formula; space group; case; method; remark; result; expt.
ordered Cd0.5Hg0.5S0.5Se0.5; #156; (0001)-plane biaxial strain: -3%; optB88-vdW; -; mean atomic volume 27.8 A^3/atom; -
α-hafnium metal; -; -; optB88-vdW; without LO-TO splitting; maximum zone-center phonon frequency (no LO-TO splitting) 80 cm-1; -
GeSSe; -; nanosheet; DFT (PBE); -; lowest optical-branch frequency at the BZ center (negative for an imaginary mode) 129.6 cm-1; -
GeN4Si2; #6; (001)-plane biaxial strain: +2%; PET-OMat-S (machine-learned potential); -; mean atomic volume 11.6 A^3/atom; -
EuCd2As2; P-3m1; -; DFT (PBE); -; "mass per unit volume 6.850 g/cc; avg. NN distance rNN 2.829 Å; unit cell dimension a 4.508 Å; lattice parameter c 7.253 Å; mean distance between the europium site and the 6 closest atoms 3.132 Å"; a = 4.44, c = 7.328 Å (trigonal CaAl2Si2-type, powder XRD)
CdPd; #187; lattice parameters set to AgCd values; DFT (PBEsol); -; "density of states within about 0.2 eV of the Fermi energy 0.463 states/eV per atom; ⟨vF⟩ 7.204 10⁵ m/s"; -
Al2InN6Sc3; #99; (001)-plane biaxial strain: -0.8%; DFT (PBE); -; mean atomic volume 10.8 A^3/atom; -
ZrGa2-type Al2Ti; -; +2% [010] uniaxial strain; DFT (PBE); -; mean atomic volume 16.1 A^3/atom; unstrained Al2Ti (Cmmm): volume = 16.09 Å³/atom (diffraction)
Cs2SnBr6 (cesium hexabromostannate(IV)); #225; lattice parameters set to Cs2SnI6 values; r2SCAN0; -; theoretical band gap Eg 3.84 eV; -
Hf2NbO6; #164; (0001)-plane biaxial strain: +3%; r2SCAN meta-GGA; -; εzz (z normal to the (0001) plane) -3.752 %; -
BaCo2O8Si2; #1; -; PBE+U; -; ΔHf -2.53 eV per atom; -
yttrium hafnate pyrochlore; -; under an applied pressure of 16 GPa; SevenNet-0 (machine-learned potential); without LO-TO splitting; maximum zone-center phonon frequency (no LO-TO splitting) 844 cm-1; -
BiSbSeTe2; -; sheet, -1% biaxial strain in its plane; DFT (PBE); without LO-TO splitting; maximum zone-center phonon frequency (no LO-TO splitting) 168 cm-1; -
ordered Si0.5Sn0.5; #8; (001)-plane biaxial strain: +1%; DFT (PBE); -; "strain energy 1.849 meV per atom; average in-plane stress (tensile positive) 1.045 GPa"; -
B2 AgSc; -; -; DFT (PBEsol); without LO-TO splitting; maximum zone-center phonon frequency (no LO-TO splitting) 167 cm-1; -
alpha-gallium sesquioxide; -; -1.5% [1-100] uniaxial strain; MACE-MPA-0 (machine-learned potential); -; mean atomic volume 9.9 A^3/atom; unstrained Ga2O3 (C2/m): volume = 10.44 Å³/atom (273 K, diffraction)